First-principles data

| Compound | Symmetry | System | Method | Volume [Å3/atom] | experiment |
|---|---|---|---|---|---|
| CaTe | P63/mmc | +0.5% uniaxial strain along [1-100] | r²SCAN | 33.0 | unstrained CaTe (Fm-3m): volume 31.93 Å³/atom (diffraction) |
| Li1 Na2 O4 Ta1 | Cm, monoclinic | - | r²SCAN | 11.4 | - |
| Ca1 N1 Ni1 P1 | P4/nmm, tetragonal | - | HSE | 13.4 | - |
| CaCu2SiTe4 | I-42m | - | HSE | 29.8 | - |
| ordered BeS₀.₅Se₀.₅ | P4̄m2, tetragonal | under an applied pressure of 2 GPa | PET-OMat-S (machine-learned potential) | 15.5 | - |
| As2 Li3 Y1 | P3̄m1, trigonal | - | GGA-PBEsol | 17.0 | - |
| Ca3 Ge1 O1 | Imma, orthorhombic | - | MACE-MPA-0+D3(BJ) (machine-learned potential) | 20.9 | Ca3 Ge1 O1 (Pm-3m): volume 21.14 Å³/atom (diffraction) |
| K1 Lu1 O2 | R3̄m, rhombohedral | - | SevenNet-l3i5 (machine-learned potential) | 15.5 | - |
| TaTiW2 | Imm2 | - | r²SCAN | 16.5 | - |
| ordered Ge₀.₃Si₀.₇ | R3m, rhombohedral | - | GFN1-xTB (tight binding) | 22.6 | - |
| Cd2 Mg1 O6 W1 | R3, rhombohedral | - | GGA-PBEsol | 11.6 | - |
| ordered Zn₀.₂Cd₀.₈S₀.₄Se₀.₆ | R3m, rhombohedral | - | DFT-LDA | 25.0 | - |